Computed values

At the r²SCAN+rVV10 level, In3GaTe2Se2 (P3m1) (-4.5% uniaxial strain along [1-100], other dimensions held) (remark: without LO-TO splitting) shows a top zone-centre optical mode of 260 cm⁻¹. According to PBEsol, MnFe₂Ni₉ (Cmmm) (ε_biax = -0.8% in the (001) plane) has a cell volume per atom of 11 A^3/atom. At the rSCAN level, Sc₂InGaO₆ (P6̄m2) shows a calculated lowest direct bandgap of 3.137 eV. At the rigid-ion Morse (force field) level, MgZnO₂ (Cm) (under uniaxial strain of +1.5% in the [010] direction) shows a cell volume per atom of 12 A^3/atom. According to r2SCAN, a two-dimensional (2D) nanosheet of SnPt₂S₂Te₃Se (uniaxial strain ε_xx = -2.4%, x ∥ shortest lattice vector) has a m_h* (harmonic average over directions) of 0.576 m₀, an elastic strain energy of 5.454 meV/atom and a uniaxial stress as force per unit width (positive for tension) of -1.708 N/m. According to PBE, rock-salt tin selenide has a cell volume per atom of 28 A^3/atom. Measurements on it find a volume of 27.27 Å³/atom (diffraction). At the PBEsol level, Pd4SiGe (P-6m2) shows a formation energy per atom of -0.5 eV/atom. According to LDA, Pb₄C₃Ge (P3m1) has a cell volume per atom of 20 A^3/atom. According to LDA, Ge2As2Te5 (P-3m1) (-2.4% biaxial strain in the (0001) plane) (remark: doubtful: the gap is so narrow that the bands may be crossed or inverted) has a calculated band gap of 0.1 eV. According to PET-OMat-S (machine-learned potential), MgFeF₄ (Cmmm) (under uniaxial strain of -2.25% in the [001] direction) has a lowest optical-branch frequency at the BZ center (negative for an imaginary mode) of 38.93 cm⁻¹. At the r2SCAN level, In₅GaSb₆ (C2/m) (under 2 GPa) shows a cell volume per atom of 27 A^3/atom. According to PBEsol, B2 IrAl has a mass density of 13.61 g cm⁻³, a nearest-neighbor distance averaged over all atoms of 2.590 Å, an a-axis lattice constant of 2.991 Å and an avg. NN distance at the Ir site (8 neighbors) of 2.590 Å. When IrAl (Pm-3m) is measured, the density is 13.709 g/cm³ (X-ray) and a = 2.983 Å (CsCl type). According to HSE06@PBE, Ag2TaSbO6 (R-3) (+1.8% shear strain between [1-100] and [0001]) has a calculated band gap of 3.4 eV. According to PBEsol, a two-dimensional (2D) nanosheet of TaWS₃Se (uniaxial strain of -2% in the sheet plane, transverse to the shortest primitive vector) (remark: doubtful) has a work function Φ of 5.6 eV. At the PET-OMat-S (machine-learned potential) level, FeB-type TiSi (Pnma) (-1% uniaxial strain along [010]) shows a cell volume per atom of 15 A^3/atom. At the PET-OMAD-S (machine-learned potential) level, fluorite-type LuH2 (Fm-3m) shows a cell volume per atom of 10 A^3/atom. When it is measured, the volume is 10.62 Å³/atom (diffraction). According to LDA, InGa₃Se₃S (P3m1) has a calculated band gap of 0.5 eV. At the PBEsol level, InGaAlP₃ (P3m1) shows an incompressibility of 78 GPa. According to PET-OMat-S (machine-learned potential), Ti₃SiC₄ (P4̄3m) (remark: without LO-TO splitting) has a top zone-centre optical mode of 680 cm⁻¹. According to r²SCAN+rVV10, SnPtSe₄ (P3̄m1) (ε_biax = +0.75% in the (0001) plane) has a cell volume per atom of 24 A^3/atom. At the PBE level, diamond cubic Si (Fd-3m) shows a calculated lowest direct bandgap of 2.557 eV. When it is measured, the smallest direct gap is 3.4 eV (298 K, at Γ). According to r²SCAN+rVV10, PbSi4C3Ge2 (R3m) (at 2 GPa) has an electronic density of states near the Fermi level (within about 0.2 eV) of 0.144 states/eV per atom. At the MACE-MPA-0 (machine-learned potential) level, TiSiN (I4₁md) shows a formation energy per atom of -0.6 eV/atom. According to PBEsol, Zn₆S₃SeTe₂ (P3m1) has a calculated band gap of 0.3 eV.